DFT results

compound  space group  case  theory  remark  result  experiment
NaAgTl2S2Se2  C2  -  DFT-HSE06  -  volume 28.6 Å³ per atom  -
orthorhombic Pd2Pt3Ag4  Fmm2  -  DFT-HSE06  -  calculated E_g 0.00 eV  -
trigonal TaTi2SiC4  P3m1  under an applied pressure of 4.5 GPa  DFT-PBEsol  -  volume 12.1 Å³ per atom  -
MgTaN2  R-3m  -  PET-MAD-S 1.6 (machine-learned potential)  -  compression modulus 223 GPa  -
tetragonal Pt4Ni6LiAu  I4/mmm  -  DFT-r2SCAN  doubtful  volume 13.0 Å³ per atom  -
tetragonal ScGa2Al3  P-4m2  -  DFT-PBEsol  -  lowest ω_opt(Γ) (< 0 if imaginary) 81.72 cm-1  -
Zr2Co2BiSb  P-4m2  2 + 2 superlattice  PBEsol+U  -  volume 18.3 Å³ per atom  -
orthorhombic Sr2CuO3 (distrontium cuprate)  Immm  biaxial ε_∥ = +1.2%, (001) plane  SevenNet-0 (machine-learned potential)  -  volume 15.1 Å³ per atom  unstrained Sr2CuO3 (Immm): volume = 14.54 Å³/atom (diffraction)
cubic HfRhAs  F-43m  keeping the TiRhAs lattice  DFT (LDA)  -  calculated E_g 1.29 eV  -
trigonal Sr2SeI2  P-3m1  -  optB88-vdW  without LO-TO splitting  highest phonon wavenumber at q = 0 (without LO–TO splitting) 167 cm-1  -
hexagonal Zr2N2Se  P63/mmc  under an applied pressure of 4 GPa  HISS  -  volume 14.7 Å³ per atom  -
tetragonal MgScSi2  P4/mmm  -  AM05  -  DOS within ~0.2 eV of E_F 0.494 states/eV per atom; mean magnitude of the group velocity on the Fermi surface 6.129 10⁵ m/s  -
orthorhombic ordered Ba0.5Sr0.5ZrO3  Imm2  -  MACE-MPA-0 (machine-learned potential)  -  volume 14.9 Å³ per atom  -
rhombohedral TlPF6 (thallium hexafluorophosphate)  R-3m  biaxial ε_∥ = -0.8%, (0001) plane  DFT-r2SCAN  doubtful: two programs disagree under PBEsol  lattice constant a 7.364 Å; minimum first-shell distance around Tl 2.950 Å  -
trigonal BaSnSb2O8  P-3m1  -  DFT-r2SCAN  without LO-TO splitting  highest phonon wavenumber at q = 0 (without LO–TO splitting) 919 cm-1  -
tetragonal ScKF4  P4/mmm  -  rev-vdW-DF2  doubtful  hole effective mass (harmonic mean over directions) 2.253 m_0  -
tetragonal Li2BaSnO4  I-42m  -  MACE-MPA-0 (machine-learned potential)  -  E_f -2.14 eV atom⁻¹  -
Ca2Pd2CoNiP4  C222  -  optB88-vdW  -  E_f -0.81 eV atom⁻¹  -
Li2AgAl3Te6  P31m  -  DFT-PBEsol  doubtful  static dielectric constant κ 19.7  -
orthorhombic ScTaIr2  Cmmm  -  DFT-HSE06  -  calculated E_g 0.00 eV  -
tetragonal La2Zn2AsSbO2  P4mm  biaxial ε_∥ = +2.4%, (001) plane  DFT-r2SCAN  -  energy difference ΔE with respect to the unstrained lattice 10.52 meV/atom; average in-plane stress (σ_xx + σ_yy)/2 (tensile > 0) 3.358 GPa  -
cubic RuIr3Ga4  Im-3m  -  r2SCAN+rVV10  doubtful: it includes the strain energy of another functional's geometry  mixing enthalpy with respect to Pm-3m IrGa and Pm-3m RuGa -68.20 meV/atom  -
Ti2SnC  R3m  -  DFT-PBEsol  -  lowest ω_opt(Γ) (< 0 if imaginary) 99.02 cm-1  -
orthorhombic PbGeS2  Amm2  -  r2SCAN+rVV10  -  volume 22.6 Å³ per atom  -